First-principles data

Zn2Pt3O8 (space group C2/m, no. 12), ISPIN = 1 by DFT-r2SCAN => calculated direct gap Eg^dir 1.64 eV
KTl3Br4 (space group Pm-3m, no. 221) by an optimally tuned hybrid (PBE-based, with a spin-orbit correction) => offset of the lowest direct gap above the band gap, calculated with the optimally tuned hybrid 0.00 eV
aluminium thiophosphate (space group P-42c, no. 112) by DFT-HSE06 => calculated direct gap Eg^dir 3.76 eV
rock-salt TiN (space group Fm-3m) by DFT-PBE => cell volume per atom 9.6 Å^3/atom; vs experiment: volume = 9.49 Å³/atom (diffraction)